MnCd3O4 (Pmmm) | r2SCAN | DOS near E_F (about ±0.4 eV): 0.087 states/eV per atom | maximum site-projected spin moment: 4.383 μ_B
Mg3ZnO4 (Pmmm), -2% axial strain in the [010] direction | rigid-ion Morse (force field) | energy relative to the unstrained structure: 3.119 meV atom⁻¹ | uniaxial stress (+ tensile, − compressive): -5.522 GPa
InGe2Sb (I-42d) | PBEsol | elastic Debye temperature θ_D: 234.8 K
GaAl2N3 (P-3m1), at 4 GPa | r2SCAN | mean atomic volume: 8.5 A^3/atom
SnSe (Fmm2), at 1 GPa | rev-vdW-DF2 | mean atomic volume: 27.9 A^3/atom [experiment: SnSe (Fm-3m) at ambient pressure: volume 27.27 Å³/atom (diffraction)]
In2GaAlAs3P (Cm), under biaxial strain of -2% in the (001) plane | PBEsol | mean atomic volume: 24.1 A^3/atom
Hf2ZrPt3Ni3Zn3 (Imm2) | HSE12s (remark: doubtful: the cell and its end members may not have kept one structure) | excess enthalpy over a mechanical mixture of F-43m HfPtNiZn and F-43m ZrPtNiZn: 0.101 meV atom⁻¹
Ta2Nb3VC6 (P3m1) | r2SCAN | DOS near E_F (about ±0.4 eV): 0.372 states/eV per atom
ScPd2In2 (P-3m1) | r2SCAN | c-axis resistivity scaling figure of merit (ρ_0λ): 11.11 10⁻¹⁶ Ω m²
Zn2STe (R3m) | r2SCAN | lattice parameter a: 4.073 Å | c lattice constant: 39.97 Å | ρ_calc: 5.038 g cm⁻³ | mean NN distance: 2.436 Å
NaLiSrBr4 (Cm), at 4 GPa | HSE06 | theoretical minimum vertical band gap: 5.634 eV
Y4PAsBiSb (P2/m) | PBEsol | elastic Debye temperature θ_D: 291.4 K
In5P3AsSb (Cm), under biaxial strain of +1.5% in the (001) plane | PBEsol (remark: without LO-TO splitting) | highest phonon wavenumber at q = 0 (without LO–TO splitting): 313 1/cm
Ta2NbGa2 (P4/mbm) | r2SCAN | ΔE_f: -0.37 eV per atom
La2Cu (R-3m) | PBEsol (remark: without LO-TO splitting) | highest phonon wavenumber at q = 0 (without LO–TO splitting): 137 1/cm
Cd2SeTe (P-4m2) | r2SCAN (remark: doubtful) | ε_s: 10.6